When HfSrSb (I4/mmm) is calculated with HSE, the density of states within about 0.2 eV of the Fermi level is 0.580 states/eV per atom, the shear modulus (Hill average) is 30.52 GPa, the Young's modulus (Hill average) is 74.67 GPa, the elastic constant C11 is 92.96 GPa, the elastic constant C12 is 42.62 GPa and the elastic constant C13 is 28.95 GPa.
We ran SevenNet-0 (machine-learned potential) on In2Ba (Fd-3m) and found that its shear modulus (Hill average) is 9.54 GPa, its Young's modulus (Hill average) is 25.82 GPa, its elastic constant C11 is 41.43 GPa, its elastic constant C12 is 23.44 GPa, its elastic constant C44 is 9.91 GPa and its Poisson's ratio (Hill average) is 0.354.
We ran PET-OMat-S (machine-learned potential) on CuMgSrSi2 (I-4m2) and found that its shear modulus (Hill average) is 45.92 GPa, its Young's modulus (Hill average) is 111.1 GPa, its elastic constant C11 is 114.4 GPa, its elastic constant C12 is 34.00 GPa, its elastic constant C13 is 36.93 GPa and its elastic constant C33 is 132.0 GPa.
We ran r2SCAN-L on TiCaB4 (P6/mmm) and found that its volume is 10.1 Å³ per atom.
We ran vdW-DF-cx on α-tin(II) sulfide (Pnma) ((010) plane strained biaxially by -2.4%) (remark: doubtful: it relaxed to a cell whose proportions differ from the given one's by over 8%) and found that its volume is 22.8 Å³ per atom. As measured, unstrained SnS (Pnma) has a volume of 24.54 Å³/atom (diffraction).
When V2BiLuO8 (I-4) is calculated with r²SCAN, the elastic constant C33 is 208.4 GPa, the elastic constant C44 is 54.40 GPa, the Poisson's ratio (Hill average) is 0.328, the longitudinal speed of sound in a polycrystal is 5.716 km/s, the transverse speed of sound in a polycrystal is 2.892 km/s and the elastic Debye temperature is 421.6 K.
When MnRh (Pm-3m) is calculated with GGA-PBEsol (remark: without LO-TO splitting), the highest zone-center phonon is 233 cm⁻¹.
When ZnAsP (I212121) is calculated with MACE-MPA-0 (machine-learned potential) (remark: without LO-TO splitting), the highest zone-center phonon is 285 cm⁻¹.
When GaRh2Hf (Immm) is calculated with AM05, the density of states within about 0.4 eV of the Fermi level is 0.300 states/eV per atom.
When Pb4MgSe4S (Immm) is calculated with GGA-PBEsol, the electron effective mass is 0.17 electron masses.
When ZrHf2N (Immm) is calculated with r²SCAN (remark: without LO-TO splitting), the highest zone-center phonon is 553 cm⁻¹.
We ran GGA-PBEsol on VMo3Ta2C3 (P3m1) (remark: without LO-TO splitting) and found that its highest zone-center phonon is 674 cm⁻¹.
When Hf2CO (P4/nmm) is calculated with GGA-PBEsol, the bulk modulus is 227 GPa.
We ran PET-OMat-S (machine-learned potential) on InTlSeBr6 (I-4) and found that its highest zone-centre vibration of the computed cell is 202.2 cm⁻¹.
When Pt3BaO6 (Cmmm) is calculated with MS2, the density of states within about 0.2 eV of the Fermi level is 0.222 states/eV per atom.
When L12 Pt3Ag (Pm-3m) (-1.6% uniaxial strain along [001]) is calculated with LDA (remark: without LO-TO splitting), the highest zone-center phonon is 223 cm⁻¹.